Simulation summary

We ran WC on a (10-10)-oriented surface of BaTlSb in P63mc (thickness t = 16.7 Å) and found that its IP is 2.89 eV.

When In2HfCl2Br4 in C2/m is calculated with r²SCAN+SOC (remark: doubtful: it includes the strain energy of another functional's geometry), the formation energy is -1.47 eV/atom.

We ran PBEsol on neutral Co on the Pt site (CoPt) in CoPtGe2 in P21/m (supercell size: 32 atoms, reference: pure elements) and found that its E_f is 0.76 eV.

We ran PBEsol on YNi2Al2 in I4/mmm and found that its electronic DOS in a window of about ±0.4 eV centered on the Fermi energy is 0.728 states/eV per atom.

When a Bi-on-Te substitution (BiTe) in Cu2CdGeSe2Te2 in Fmm2 (sublattice concentration 1/8) is calculated with PBEsol, the electronic DOS in a window of about ±0.4 eV centered on the Fermi energy is 0.209 states/eV per atom.

When a (010)-oriented surface of ScNbCo2Sb2 in Pmn21 (thickness t = 8.4 Å) is calculated with HSE06, the E_vac − E_CBM is 3.95 eV.

When the (010) surface of CaAg2GeF8 in Cmmm (7.6 Å film) is calculated with r2SCAN, the theoretical Eg^dir is 2.558 eV.

We ran HSE06 on Ag3SiTe4 in Pmn21 and found that its electronic DOS in a window of about ±0.4 eV centered on the Fermi energy is 0.452 states/eV per atom.

When the (101) surface of Pt5Zn4Ga in P4/mmm (5.6 Å film) is calculated with PBEsol, the work function is 4.62 eV.

We ran rMS-RPBEl on the (11-20) surface of PdSe in R3m (10.6 Å film) (remark: doubtful: it includes the strain energy of another functional's geometry) and found that its E_surf is 0.31 J/m2.

We ran r²SCAN+D3(BJ)-ATM on CsOsNO3 in Pnma and found that its theoretical bandgap is 3.30 eV.

When an I-on-S substitution (IS) in HfTaSSe3 in P3m1 (sublattice concentration 1/4) is calculated with r²SCAN+D3(BJ), the lattice constant a is 3.647 Å, the cell length c is 12.46 Å, the average of the 3 shortest interatomic distances from the doping site is 2.961 Å and the relative change in volume per atom is 4.712 %.

We ran PBEsol+SOC on neutral As on the Pt site (AsPt) in MgPtAs in F-43m (supercell size: 48 atoms, reference: pure elements) (remark: doubtful: it includes the strain energy of another functional's geometry) and found that its E_f is 0.85 eV.

We ran HISS on α-BaCu2Se2 and found that its theoretical Eg^dir is 2.137 eV. As measured, BaCu2Se2 (Pnma) has a band gap of 1.63 eV (diffuse reflectance).

We ran HSE06 on a neutral missing Nb atom (Va_Nb) (next to 12 Nb and 2 V) in Nb7V in I4/mmm (32-atom supercell) and found that its electronic DOS in a window of about ±0.4 eV centered on the Fermi energy is 1.147 states/eV per atom.

We ran PBEsol on a Nb-on-Ti substitution (NbTi) in Ti3Si in Pm-3n (sublattice concentration 1/24) and found that its substitution energy E_sub is 0.06 eV.